PBEsol run on YIr2Si2 (I4/mmm), (103) surface finished: WF = 4.41 eV
r2SCAN run on Zr3Mn2Ga6 (Pmmn) finished: average volume per atom = 17.0 Å3/atom
r2SCAN run on Sr3AlAs3 (strontium aluminum arsenide) (Cmce, no. 64) (remark: another defect is cheaper) finished: minimum site-exchange energy of two unlike atoms = 3.40 eV
HSE06 run on SnV4O12 (tin vanadium oxide) (P2/c, no. 13) finished: calculated minimum direct band gap = 4.05 eV, density = 3.60 g/cc, decomposition energy ΔEd (compound minus competing phases) = 50 meV atom⁻¹
G0W0 with the Wannier-Mott model (from r2SCAN) run on CdSiN2 (Pna21) (remark: with the binding by the Wannier-Mott model) finished: G0W0-BSE energy of the first direct exciton = 3.52 eV
the study of adsorption in HSE06+D4 (starting from r2SCAN's structures) run on MgNb2O4 (magnesium niobium oxide) (Pbcm, no. 57), (010)-oriented surface (remark: at this coverage) finished: energy change on hydrogen adsorption using the HSE06 hybrid functional with Grimme's D4 dispersion = -0.34 eV
r2SCAN run on Co15SiB16 (Cm, no. 8) finished: rigidity modulus = 146 GPa, tensile modulus = 378 GPa
r2SCAN run on wurtzite ZnS (P6_3mc, no. 186) finished: K0 = 78 GPa; vs expt.: bulk modulus = 80 GPa (energy-dispersive x-ray diffraction in a diamond anvil cell)
BEEF-vdW, on RPBE's structures run on Nb2CAs MAX phase (10-10) surface, slab: large finished: H adsorption energy (BEEF-vdW) = 0.16 eV
the study of a defect (r2SCAN, against HSE06's band edges) run on monoclinic ZnP2, germanium dopant on a phosphorus site (Ge_P) finished: mid-gap defect formation energy in the most favourable chemical-potential limit = 0.90 eV
PBE0 run on Zr15O29(TeO3) (P1) finished: formation enthalpy = -3.44 eV per atom
r2SCAN+rVV10 run on MgCdSe2 (P-4m2) finished: minimum eigenvalue of the hole effective-mass tensor = 0.93 m₀, mh* along the heaviest direction = 1.14 m₀, magnitude of the exchange splitting of the valence band edge = 0.00 eV, vertical energy spacing from the valence band edge to the next band below = 0.00 eV
r2SCAN run on YNi5Al7 intermetallic (Imm2, no. 44) finished: root mean square Fermi velocity = 3.46 10⁵ m/s, a-axis plasma energy ħω_p = 2.14 eV, plasma energy along the b direction = 2.09 eV, plasma energy along the c direction = 3.51 eV
revTPSS run on Pd3Te2 (palladium telluride) (Cmcm, no. 63) finished: density = 9.97 g/cc, electronic DOS g(EF) = 0.53 per eV per atom; vs expt.: density = 9.87 g/cm³ (Rh3Te2 type, X-ray density, X-ray diffraction)
r2SCAN+U run on FeUO4 (iron uranium oxide) (Pca2_1, no. 29) finished: weight fraction released as O2 in the first step = 2.2 %
r2SCAN+rVV10 run on ScGeTe3 (P-31m) finished: density = 5.34 g/cc, decomposition energy ΔEd (compound minus competing phases) = -22 meV atom⁻¹, E_coh per atom = 3.93 eV per atom